Calculated properties

When AlCV2 MAX phase (space group P63/mmc) is calculated with rVV10, the compression modulus is 173 GPa. When it is measured, the bulk modulus is 201 GPa (MAX phase). When CeIn5Rh (space group P4/mmm) is calculated with PBEsol, the compression modulus is 82 GPa. Experiment gives it a bulk modulus of 78.4 GPa (tetragonal HoCoGa5 type, powder, 295 K, high-pressure x-ray diffraction).